(100) ReSr<sub>2</sub>N<sub>3</sub> surface in C2/c, no. 15
functional: r²SCAN
specific surface energy: 0.54 J m-2

(100) Zr<sub>3</sub>Th<sub>2</sub>Si<sub>4</sub> surface in P2<sub>1</sub>/c, no. 14
functional: RPBE
remark: on (100), next to Si, Th and Zr
ΔE‡(N<sub>2</sub>* dissociation, RPBE): 0.91 eV
DFT-RPBE energy of side-by-side N<sub>2</sub> dissociation products: -2.40 eV
RPBE transition-state energy for N<sub>2</sub> dissociation: -0.001 eV

CdI2-type hafnium disulphide
functional: r2SCAN+D4
computed E<sub>gap</sub>: 1.43 eV
measured: band gap 2.0 eV (1T layered)

(121) MoHf<sub>5</sub>Si<sub>4</sub> surface in P4/m, no. 83
functional: BEEF-vdW, on RPBE's structures
BEEF-vdW hydrogen adsorption energy E<sub>ads</sub>: -1.03 eV

TiNbFe4 in P-3m1
functional: r²SCAN
equilibrium crystal shape (ECS) elongation: 1.02
equilibrium morphology flatness: 1
fractional area of the dominant set of symmetry-equivalent faces on the Wulff polyhedron: 35 %
average surface energy of the equilibrium crystal shape: 2.61 J m-2
nanoparticle formation energy (size 5 nm): 0.158 eV/atom
Wadell sphericity of the Wulff polyhedron: 0.97

Sn<sub>3</sub>InSb in P2<sub>1</sub>/m, no. 11
functional: r2SCAN+rVV10
ΔH<sub>f</sub>: 0.10 eV/atom

Ga<sub>2</sub>Co<sub>3</sub>Mn<sub>3</sub> in R3m, no. 160
functional: r²SCAN
net magnetization: 0.77 μB per atom

Ba2Bi in I4/mmm
functional: PBEsol
computed E<sub>gap</sub>: 0.00 eV

YbN3O9 in P21/c
functional: r²SCAN
equilibrium crystal shape (ECS) elongation: 1.04
fractional area of the dominant set of symmetry-equivalent faces on the Wulff polyhedron: 76 %

alpha-copper indium diselenide, sodium at an interstitial site
functional: the study of a defect (r2SCAN, against HSE06's band edges)
defect formation enthalpy at mid-gap E<sub>F</sub> under the growth conditions most favourable to the defect: 1.31 eV
interstitial formation energy at mid-gap (elemental reference): -0.50 eV

EuCuGa2 in Cmcm
functional: r2SCAN+rVV10
shear elastic modulus: 32 GPa
Young's modulus: 83 GPa

GaIn<sub>3</sub>P<sub>4</sub> in I-42m, no. 121
functional: the study of doping limits (r2SCAN+rVV10, against HSE06's band edges)
E<sub>pin</sub>(p-type) − E<sub>VBM</sub>: -0.41 eV
n-type doping limit (E<sub>CBM</sub> − E<sub>F</sub>): -0.553 eV

Co3B in Pnma
functional: r²SCAN
ΔH<sub>f</sub>: -0.11 eV/atom

AlMg<sub>4</sub>Sc<sub>3</sub> in Immm, no. 71
functional: r²SCAN
density: 2.46 g/cc
decomposition energy ΔE<sub>d</sub> (compound minus competing phases): 29 meV/atom
cohesive energy: 2.95 eV/atom
density of states at the Fermi energy: 0.67 per eV per atom

Nb<sub>4</sub>O<sub>5</sub> in Cmmm, no. 65
functional: r2SCAN+rVV10
shear elastic modulus: 117 GPa
Young's modulus: 301 GPa

Ru<sub>2</sub>Mg<sub>3</sub>La<sub>3</sub> in C2/m, no. 12
functional: r2SCAN+rVV10
density: 5.65 g/cc
decomposition energy ΔE<sub>d</sub> (compound minus competing phases): 49 meV/atom
cohesive energy: 4.11 eV/atom
density of states at the Fermi energy: 0.80 per eV per atom

(0001) alpha-bismuth triselenide surface
functional: r2SCAN+D4
specific surface energy: 0.13 J m-2

Rh2As in Pnma, interstitial Ar
functional: r²SCAN
remark: for that concentration alone, with the framework broken
binding energy of an extra argon atom to the host lattice: -6.69 eV

Sn<sub>3</sub>LiSe<sub>4</sub> in I4/mmm, no. 139
functional: r2SCAN+rVV10
ΔH<sub>f</sub>: -0.63 eV/atom

Co<sub>2</sub>Mn in P-3m1, no. 164
functional: r²SCAN
net magnetization: 2.41 μB per atom

Ti<sub>5</sub>P<sub>3</sub> in Pnma, no. 62
functional: r²SCAN
ΔH<sub>f</sub>: -1.22 eV/atom

(110) OsGe<sub>32</sub>Si<sub>31</sub> surface in P-43m, no. 215
functional: r²SCAN
remark: may be polar
specific surface energy: 1.44 J m-2

Zn<sub>2</sub>Cu<sub>3</sub>La<sub>2</sub> in Cmcm, no. 63
functional: r²SCAN
density: 7.18 g/cc
decomposition energy ΔE<sub>d</sub> (compound minus competing phases): 33 meV/atom
cohesive energy: 3.45 eV/atom
density of states at the Fermi energy: 0.64 per eV per atom

wolframite-type magnesium tungsten oxide in P2/c, no. 13
functional: G0W0@r2SCAN, before the exciton
computed QP gap E<sub>g</sub> (G₀W₀, no e–h interaction): 5.40 eV

arsenopyrite-type RuSbTe in P21/c
functional: r2SCAN+rVV10
ΔH<sub>f</sub>: -0.39 eV/atom

AlInCdO<sub>4</sub> in Cmcm, no. 63
functional: G0W0 with the Bethe-Salpeter equation (from r2SCAN)
remark: estimated for the indirect exciton, with the direct one at 3.27 eV
computed G0W0+BSE optical gap: 3.09 eV

(101) SnPdTb surface in Pnma, no. 62
functional: r²SCAN
remark: on (101), S next to Tb, H to Pd and Tb
energy of dissociatively adsorbed H<sub>2</sub>S with adjacent fragments, using the r²SCAN functional: -1.71 eV

Li2Ga2TeSe3 in C2, (30-1) surface
functional: r²SCAN
specific surface energy: 0.43 J m-2

ScMn<sub>2</sub>O<sub>5</sub> in Cmcm, no. 63
functional: r²SCAN
ΔH<sub>f</sub>: -2.58 eV/atom

CdMn31N32 in I4/mmm
functional: r²SCAN
net magnetization: 0.07 μB per atom

LaHo2Si4 in Immm
functional: r²SCAN
density: 6.48 g/cc
decomposition energy ΔE<sub>d</sub> (compound minus competing phases): -13 meV/atom
density of states at the Fermi energy: 0.35 per eV per atom

(010) Ir<sub>5</sub>Th<sub>2</sub>B<sub>4</sub> surface in Fmmm, no. 69
functional: RPBE
remark: on the Th2Ir side of (010)
dissociative adsorption barrier of gas-phase N<sub>2</sub> (RPBE): 0.00 eV